Simulation summary

* MgGaO(BO3) [Pnma]: r2SCAN formation energy -2.58 eV per atom
* hexagonal Hf$_5$Sc [P$\bar{6}$2m]: r2SCAN volume 22.5 Å³ per atom
* orthorhombic MoNa$_3$O$_4$ [Pmn2$_1$]: Boltzmann equation in r2SCAN+U share of the lattice thermal conductivity that is tunnelling between modes at 300 K by the Boltzmann equation in r2SCAN+U 12.96 %, mean width of the phonons, as a share of their frequency, at 300 K by the Boltzmann equation in r2SCAN+U 3.27 %
* tetragonal SnHgK$_2$Se$_4$ [I$\bar{4}$2m]: r2SCAN+rVV10 volume 28.0 Å³ per atom; vs experimental value: volume = 28.27 Å³/atom (diffraction)
* orthorhombic Al$_2$GaN$_3$ [Cmc2$_1$], temperature: 600, bands: hse06, carriers: holes, doping: 19: strained cells' stresses (r2SCAN) longitudinal modulus, as AMSET was given it 374 GPa
* BaIn2Te2S2 [Cccm]: HSE06 theoretical band gap 2.53 eV
* cubic Cu$_3$AsS$_4$ [P$\bar{4}$3m]: r2SCAN with the coupling to phonons Sommerfeld coefficient γ in r2SCAN, with any correction for spin-orbit coupling 5.74 mJ/(mol K²)
* trigonal Zr$_2$O [P$\bar{3}$m1]: isotropic Eliashberg theory in r2SCAN superconducting temperature by isotropic Eliashberg theory in r2SCAN, with any correction for spin-orbit coupling 0.2 K